HfMgAs<sub>2</sub> (space group I-42d) by PBEsol => bulk elastic modulus 57 GPa
AlGa<sub>5</sub>Sb<sub>6</sub> (space group P3m1) by r2SCAN => calculated largest E<sub>g</sub> near the Fermi energy 0.502 eV, calculated gap between the highest occupied and lowest unoccupied levels 0.502 eV
ordered PbS<sub>0.8</sub>Se<sub>0.2</sub> (010) (space group C2/m), d<sub>slab</sub> = 6.4 Å by rSCAN => ionization potential (IP) 4.62 eV
Ag<sub>3</sub>CuBr<sub>4</sub> (space group P-43m) by GFN1-xTB (tight binding) => bulk elastic modulus 41 GPa
L12 MnNi3 (space group Pm-3m), (111) surface, 4.0 Å film by PBEsol => WF 4.85 eV
Nb<sub>2</sub>CN (11-20) (space group P3m1), d<sub>slab</sub> = 4.9 Å by PBEsol => WF 3.98 eV
CdMg2O3 (space group R3) by mBJ => conduction-band effective mass 0.42 m0
AlGaNP (11-20) (space group P3m1), d<sub>slab</sub> = 7.0 Å by PBEsol+D3 (remark: doubtful: it includes the strain energy of another functional's geometry) => surface energy σ 0.74 J/m²
cubic perovskite NbSrO<sub>3</sub> (space group Pm-3m) by r2SCAN => N(E) within ~0.4 eV of E<sub>F</sub> 0.241 states/eV per atom
Ga<sub>2</sub>InTe<sub>3</sub>, two-dimensional crystal by PBE (remark: doubtful: it includes the strain energy of another functional's geometry) => ΔH<sub>f</sub> -0.34 eV per atom
CSi<sub>3</sub> (space group P3m1) by CHGNet 0.3.0 (machine-learned potential) => cell volume per atom 14.1 Å³/atom
orthorhombic ZnSb (space group Pbca), (010) surface, 11.5 Å film by PBEsol => CBM depth below vacuum 4.06 eV
Zr<sub>3</sub>NbHf<sub>2</sub>C<sub>3</sub>N<sub>3</sub> (space group P31m) by PBEsol => N(E) within ~0.4 eV of E<sub>F</sub> 0.314 states/eV per atom
Ni3Sn4 (space group C2/m) by PBE => lattice parameter along the a axis 12.29 Å, b-axis lattice constant 4.092 Å, unit-cell parameter c 5.262 Å, density 8.463 g/cm³, mean NN distance 2.607 Å, cell angle beta (conventional cell) 105.0 degrees [observed: a = 12.214, b = 4.06, c = 5.219 Å (diffraction, on the paper's own axes), density = 8.65 g/cm³ (298 K)]
Mo<sub>5</sub>W (100) (space group C2/m), d<sub>slab</sub> = 7.7 Å by rev-vdW-DF2 => WF 4.48 eV
NiCoSi<sub>2</sub> (110) (space group Pmm2), d<sub>slab</sub> = 8.6 Å by PBEsol => surface energy σ 1.50 J/m²
Pt<sub>2</sub>HfSSe<sub>5</sub> (space group Cm) by PET-OMat-S+D3(BJ) (machine-learned potential) => bulk elastic modulus 43 GPa
VWS₂Te₂ (space group P3m1) by vdW-DF => N(E) within ~0.4 eV of E<sub>F</sub> 0.323 states/eV per atom, spin polarization near E<sub>F</sub> -23.83 %, maximum local spin moment 0.688 μ_B
ordered Sn<sub>0.5</sub>Ge<sub>0.5</sub>S<sub>2</sub> (space group I4<sub>1</sub>/a) by rVV10 => cell volume per atom 24.5 Å³/atom
K<sub>2</sub>H<sub>6</sub>SnO<sub>6</sub> (space group R-3) by r2SCAN+D3(BJ) (remark: doubtful: it includes the strain energy of another functional's geometry) => ΔH<sub>f</sub> -1.47 eV per atom
Sn<sub>3</sub>Se<sub>4</sub>S<sub>2</sub> (space group P-1), two-dimensional crystal, 2-layer slab by SevenNet-0+D3(BJ) (machine-learned potential) => energy of cleavage 0.32 J/m²
PbSnS<sub>2</sub> (space group P4/mmm) by LDA => cell volume per atom 23.8 Å³/atom
theta-CuAl<sub>2</sub> (101), d<sub>slab</sub> = 3.8 Å by r2SCAN => surface energy σ 1.26 J/m²
ordered Sn<sub>0.5</sub>Ge<sub>0.5</sub> (space group Pmma), neutral point defect Sn<sub>Ge</sub>, simulation box of 32 atoms by r2SCAN => average nearest-neighbor outward relaxation at the defect site 0.137 Å, max. displacement of host atoms 0.138 Å
Al<sub>6</sub>N<sub>5</sub>P (space group P3m1), neutral point defect V<sub>N</sub> (site 1 of 5), simulation box of 36 atoms by PBEsol => N(E) within ~0.4 eV of E<sub>F</sub> 0.180 states/eV per atom
Tl2O, N substituting for O in a sheet, 1 in 12 by r2SCAN => lattice parameter along the a axis 3.541 Å, out-of-plane distance between the outermost atoms 3.047 Å, mean dopant–neighbour distance over the 6 closest atoms 2.547 Å, relative variation of the area per atom 0.613 %
Al<sub>2</sub>InScO<sub>6</sub> (space group R3), neutral point defect V<sub>Sc</sub>, 40 atoms per supercell, pure elements as reference by PBE (remark: doubtful: it includes the strain energy of another functional's geometry) => formation enthalpy 12.65 eV
B2 MnNi (110) (space group Pm-3m), d<sub>slab</sub> = 10.1 Å by PBEsol => N(E) within ~0.2 eV of E<sub>F</sub> 0.674 states/eV per atom, spin polarization near E<sub>F</sub> -20.62 %, maximum local spin moment 3.578 μ_B
AlGa<sub>2</sub>InS<sub>6</sub> (space group Cm), two-dimensional crystal, number of layers: 1 by vdW-DF2 => calculated E<sub>gap</sub> 0.98 eV
rock-salt NaF (space group Fm-3m), (001) surface, 9.0 Å film by LDA => CBM depth below vacuum 1.21 eV
SnHg<sub>4</sub>GeSe<sub>8</sub> (space group C2) by PBE => lattice parameter along the a axis 8.301 Å, b-axis lattice constant 11.85 Å, unit-cell parameter c 8.304 Å
TaSTe (001) (space group F-43m), d<sub>slab</sub> = 5.3 Å by PBE => WF 4.68 eV